First-principles data

[r2SCAN+D3] tetragonal RhSn2 (I4/mcm, No. 140): average volume per atom = 19 Å³ per atom [lab value: volume 19.25 Å³/atom (diffraction)]
[r2SCAN+rVV10] orthorhombic molybdenum tribromide (Pmmn, No. 59): ΔEf = -0.8 eV/atom [lab value: MoBr3 (phase not stated): formation enthalpy -284 kJ/mol (298 K)]
[PBEsol] rocksalt silver(I) fluoride (Fm-3m, No. 225): length of lattice vector a = 4.889 Å [lab value: a = 4.92 Å (rocksalt, 298 K)]
[optB86b-vdW] PbTaSe2 (P-6m2): average volume per atom = 24 Å³ per atom [lab value: volume 23.96 Å³/atom (diffraction)]
[PET-MAD, Reuss's bound at 300 K, on a structure that the potential relaxed and DFT didn't] α-Al2O3 (R-3c): incompressibility = 228 GPa [lab value: bulk modulus 252 GPa (sapphire, 298 K)]
[optB88-vdW] hexagonal CrH (P63/mmc): spin magnetic moment μS on the chromium atom = 0.00 μB
[vdW-DF-cx] marcasite chromium diantimonide: length of lattice vector a = 5.983 Å, unit cell dimension b = 6.826 Å, c = 3.265 Å [lab value: a = 6.027, b = 6.874, c = 3.272 Å (diffraction, on the paper's own axes)]
[HISS] β-silver(I) iodide, r2SCAN+rVV10 optimized structure: theoretical energy gap = 3.0 eV [lab value: band gap 2.8 eV]
[r2SCANh] orthorhombic bismuth tantalate (remark: of the electrons alone, at long wavelengths): refraction index = 2.25, birefringence magnitude = 0.0543
[B3LYP] C15 ZrCo2 (Fd-3m): average volume per atom = 16 Å³ per atom [lab value: volume 13.89 Å³/atom (diffraction)]
[LDA] δ-vanadium mononitride: theoretical energy gap = 0.0 eV [lab value: band gap 0 eV (NaCl type, a metal, no gap)]
[r2SCAN+rVV10] tetradymite-type Sb2Te2Se: energy required to separate the solid into free neutral atoms = 2.86 eV/atom
[rVV10] orthorhombic antimony sulfobromide (Pnma, No. 62): length of lattice vector a = 8.333 Å, unit cell dimension b = 4.018 Å, c = 9.892 Å [lab value: a = 8.2, b = 3.95, c = 9.7 Å (diffraction, on the paper's own axes)]
[HSE06] magnesium metasilicate ilmenite: length of lattice vector a = 4.724 Å, c = 13.562 Å [lab value: a = 4.722, c = 13.56 Å (ilmenite, hexagonal setting, powder X-ray diffraction)]
[BLYP] CsCl-type TiFe: length of lattice vector a = 2.985 Å [lab value: a = 2.979 Å]
[vdW-DF3-opt2] monoclinic gallium(III) bromide (P21/c, No. 14): ΔEf = -0.8 eV/atom [lab value: GaBr3 (phase not stated): formation enthalpy -92.4 kcal/mol (298 K)]